| Compound | Space group | Case | Theory | Remark | Result | experimental value |
|---|---|---|---|---|---|---|
| hexagonal ordered Na0.5Li0.5O | P6_3/mmc | (11-20) slab, thickness t = 6.6 Å | r2SCAN | - | γ_surf 0.83 J/m2 | - |
| Mg2Pd2Ga3 | - | slab model of the (001) surface, thickness ≈ 12 Å, indices referred to the ordered cell, Zn substituted for the outermost Ga | HSE12s | - | E_vac − E_F 3.84 eV | - |
| FeAl2 | P4/mmm | Ru substituting for Fe, 1 in 8 | r2SCAN | - | electronic density of states near the Fermi level (within about 0.4 eV) 0.373 states/eV per atom; spin polarisation of the electronic states near the Fermi level -12.36 %; total spin moment per cell 9.425 Bohr magnetons; largest on-site spin moment 1.768 Bohr magnetons | - |
| monoclinic Cu2SiS3 | - | substitutional Cr impurity at the Cu site (site 1 of 2), x_Cr = 8.33% | HSE06 | - | computed maximum gap around the Fermi energy 1.563 eV; computed energy of the lowest unoccupied state relative to the highest occupied state 1.563 eV; total spin moment per cell 5 Bohr magnetons; largest on-site spin moment 3.976 Bohr magnetons | undoped Cu2SiS3 (Cc): band gap = 2.56 eV (powder) |
| HfScNbB6 | P-6m2 | - | PBEsol | - | electronic density of states near the Fermi level (within about 0.4 eV) 0.114 states/eV per atom; shear modulus (VRH average) 252.1 GPa; isotropic Young's modulus in the Voigt–Reuss–Hill (VRH) scheme 571.4 GPa; highest Γ-point phonon frequency of the simulation cell 844.4 1/cm; mixing enthalpy with respect to P6/mmm Sc2NbB6 and P6/mmm Hf2NbB6 -33.03 meV/atom; VRH Poisson's ratio 0.133 | - |
| tetragonal MgS (magnesium sulfide) | P4_2/mnm | (001) slab, thickness t = 10.2 Å | PBEsol | - | ionization potential 6.13 eV | - |
| monoclinic Ga4Al4As7Sb | Cm | neutral missing Al atom (site 4 of 4), 32-atom cell, μ_i = μ_i(pure element) | HSE06 | doubtful: it includes the strain energy of another functional's geometry | formation energy 4.38 eV | - |
| tetragonal Pt2Sn | I4/mmm | (100) slab, thickness t = 7.8 Å | PET-MAD-S 1.6 (machine-learned potential) | - | γ_surf 1.44 J/m2 | - |
| monoclinic Y2OI2 | C2/m | - | rev-vdW-DF2 | - | average volume per atom 28.8 Å3/atom | - |
| tetragonal Y2CuZn4Ga3 | P-4m2 | - | BEEF-vdW | - | electronic density of states near the Fermi level (within about 0.4 eV) 0.360 states/eV per atom | - |
| monoclinic SrLaAgTe3 | P2_1/m | - | r2SCAN | - | average volume per atom 34.0 Å3/atom | - |
| triclinic NaMoO2 | P-1 | neutral missing Na atom (site 1 of 2), 32-atom cell, μ_i = μ_i(pure element) | SCAN+rVV10 | doubtful: it includes the strain energy of another functional's geometry | formation energy 1.30 eV | - |